Computed values

Compound, Space group, System, Method, Remark, Result, lab value
AlB4As5, R3m, "(11-20) surface, 3.5 Å film", PBEsol, -, calculated E_g 1.32 eV, -
Ti (titanium), Fm3̄m, "Ta substitutional, 1 in 27", PBE, -, unit-cell parameter a 4.112 angstrom; average distance from the dopant site to its 12 nearest neighbors 2.914 angstrom; change in average atomic volume 0.226 %, -
MoW₂Ge₂Si₄, Cm, "neutral vacant Si site (next to 2 Ge, 3 Si and 5 W), 27-atom cell, from the pure elements", PBE, doubtful: it includes the strain energy of another functional's geometry, formation energy 2.36 eV, -
wurtzite cadmium monosulfide(112̄0) surface, -, 8.3 Å film, PBE, doubtful: it includes the strain energy of another functional's geometry, surface energy per unit area 0.32 J m-2, -
TiSi3C4, P3m1, "Sb substituting for Si (site 1 of 3), 1 in 12", r2SCAN, doubtful: it includes the strain energy of another functional's geometry, energy of substitution 3.41 eV, -
NiZrGe₂(100) surface, Pmn2₁, 7.9 Å film, RPBE, -, work function 3.80 eV, -
GaAl, R-3m, "(10-10) surface, 6.7 Å film", PBEsol, -, mean NN distance 2.799 angstrom; slab thickness d between the centres of the outermost atoms 5.684 angstrom; shortest nearest-neighbor distance 2.774 angstrom, -
VScTe₁₀, Amm2, -, LDA, -, calculated E_g 0.00 eV, -
orthorhombic germanium(II) sulfide, -, "atomically thin sheet, 4 layers", rev-vdW-DF2, doubtful, cleavage energy E_cl 0.50 J m-2, -
AlIn₇P₂As₆, Pm, "As-site Ge (site 6 of 6), 16.7% Ge", PBE, -, unit-cell parameter a 8.591 angstrom; unit cell dimension b 4.259 angstrom; unit cell dimension c 12.25 angstrom; average distance from the dopant site to its 4 nearest neighbors 2.676 angstrom; change in average atomic volume 0.056 %, -
zinc-blende HgSe, F-43m, "(110) surface, 15.5 Å film", PBE, -, electron affinity (EA) 5.16 eV, -
AlGa₂In₂P₅, R3m, -, PBEsol, -, polycrystalline shear wave velocity 3.152 km/s; Debye temperature from elastic wave velocities 371.5 K, -
TiZr₃Hf₄S₁₆, P3̄m1, -, PBE+D3(BJ), -, atomic volume 21.3 Å3/atom, -
YCu, Pm-3m, -, AM05, -, compression modulus 84 GPa, "bulk modulus 70.1 GPa (single crystal, from measured single-crystal elastic constants)"
GeSiN₂O(100) surface, P2₁, 4.8 Å film, revPBE, doubtful: it includes the strain energy of another functional's geometry, surface energy per unit area 1.52 J m-2, -
AlIn₂N₃, P3m1, "neutral interstitial O atom, 24-atom cell, from the pure elements", r2SCAN, -, formation energy -0.38 eV, -
Al₂TeSe, R3m, "atomically thin sheet, 2 layers", LDA, doubtful, ionization energy 5.27 eV, -
Si2CGe, Pmn21, "(100) surface, 10.2 Å film", PBEsol, -, electron affinity (EA) 4.63 eV, -
MoSi2-type Hf2Cu, I4/mmm, "(001) surface, 5.6 Å film", r2SCAN, -, work function 3.80 eV, -
Hg5Se2Te3, Imm2, "(100) surface, 4.6 Å film", revPBE+D3, -, electron affinity (EA) 3.43 eV, -
ReMo₂WSe₈, Imm2, "Se-site P (site 3 of 4), 12.5% P", optB88-vdW, "doubtful: the average over energy may be far from the value at the Fermi level itself, and can even change the other way", D(E) averaged from about 0.4 eV below to about 0.4 eV above E_F 0.365 states/eV per atom, -
ReMoS₄, C2/m, -, PBE+D3(BJ), -, formation energy from the elements -0.72 eV per atom, -
orthorhombic BaCl2, Pnma, "(001) surface, 4.7 Å film", PBEsol+D3, doubtful: it includes the strain energy of another functional's geometry, surface energy per unit area 0.33 J m-2, -
rock-salt zirconium(III) nitride(001) surface, Fm3̄m, 11.5 Å film, PBE, -, mean NN distance 2.250 angstrom; slab thickness d between the centres of the outermost atoms 9.312 angstrom; shortest nearest-neighbor distance 2.185 angstrom, -